With PBEsol, we obtain for BaZnCu [P-6m2] (on the lattice of BaAuCu) a ρab (phonon-limited, 300 K) of 18.98 micro-ohm cm, a 300 K lattice-scattering resistivity along c of 30.22 micro-ohm cm, an electron-phonon coupling constant λ of 0.449 and a conduction-electron mean free path at room temperature of 6.464 nm.
With r2SCAN, we obtain for V2AlC [#166] a ρab (phonon-limited, 300 K) of 43.23 micro-ohm cm, a 300 K lattice-scattering resistivity along c of 50.71 micro-ohm cm, an electron-phonon coupling constant λ of 0.687 and a conduction-electron mean free path at room temperature of 2.630 nm. Experiment gives V2AlC (211 MAX phase, P63/mmc) a resistivity of 25 μΩ cm (300 K). Experiment gives V2AlC (P63/mmc) a resistivity of 25 μΩ cm (300 K).
With r2SCAN, we obtain for ZnRh3 [#139] a ρab (phonon-limited, 300 K) of 9.034 micro-ohm cm, a 300 K lattice-scattering resistivity along c of 22.26 micro-ohm cm, an electron-phonon coupling constant λ of 0.201 and a conduction-electron mean free path at room temperature of 11.29 nm.
Calculations on Ta2TiN3 [#190] with r2SCAN yield a ρab (phonon-limited, 300 K) of 30.96 micro-ohm cm, a 300 K lattice-scattering resistivity along c of 20.14 micro-ohm cm, an electron-phonon coupling constant λ of 0.361 and a conduction-electron mean free path at room temperature of 8.247 nm.
Calculations on LaCu2Ag3 [#191] with r2SCAN (remark: doubtful) yield a ρab (phonon-limited, 300 K) of 46.03 micro-ohm cm, a 300 K lattice-scattering resistivity along c of 17.51 micro-ohm cm, an electron-phonon coupling constant λ of 0.549 and a conduction-electron mean free path at room temperature of 4.351 nm.
Calculations on TaZr3C2N2 [P-6m2] with r2SCAN yield a ρab (phonon-limited, 300 K) of 55.58 micro-ohm cm, a 300 K lattice-scattering resistivity along c of 48.15 micro-ohm cm, an electron-phonon coupling constant λ of 0.866 and a conduction-electron mean free path at room temperature of 3.999 nm.
Calculations on ZrNi2Si2 [#139] (-0.75% uniaxial deformation along [001]) with r2SCAN yield a ρab (phonon-limited, 300 K) of 15.97 micro-ohm cm, a 300 K lattice-scattering resistivity along c of 8.723 micro-ohm cm, an electron-phonon coupling constant λ of 0.306 and a conduction-electron mean free path at room temperature of 8.481 nm.
With r2SCAN, we obtain for Zr2VZn [#123] (same cell size and shape as Ti2VZn) a ρab (phonon-limited, 300 K) of 48.84 micro-ohm cm, a 300 K lattice-scattering resistivity along c of 82.22 micro-ohm cm, an electron-phonon coupling constant λ of 1.389 and a conduction-electron mean free path at room temperature of 1.507 nm.
With r2SCAN, we obtain for HfAu5 [#189] a ρab (phonon-limited, 300 K) of 27.80 micro-ohm cm, a 300 K lattice-scattering resistivity along c of 20.11 micro-ohm cm, an electron-phonon coupling constant λ of 0.535 and a conduction-electron mean free path at room temperature of 5.920 nm.
Calculations on Pd5AlGe [#123] (same cell size and shape as Pd5SnGe) with r2SCAN yield a ρab (phonon-limited, 300 K) of 14.64 micro-ohm cm, a 300 K lattice-scattering resistivity along c of 12.29 micro-ohm cm, an electron-phonon coupling constant λ of 0.305 and a conduction-electron mean free path at room temperature of 11.82 nm.
Calculations on MgSc2InN [#123] with PBEsol (remark: doubtful) yield a ρab (phonon-limited, 300 K) of 37.51 micro-ohm cm, a 300 K lattice-scattering resistivity along c of 44.88 micro-ohm cm, an electron-phonon coupling constant λ of 0.079 and a conduction-electron mean free path at room temperature of 24.29 nm.
Calculations on Ti3Ni3GeSi2 [#189] with r2SCAN (remark: doubtful) yield a ρab (phonon-limited, 300 K) of 173.1 micro-ohm cm, a 300 K lattice-scattering resistivity along c of 76.32 micro-ohm cm, an electron-phonon coupling constant λ of 0.347 and a conduction-electron mean free path at room temperature of 2.384 nm.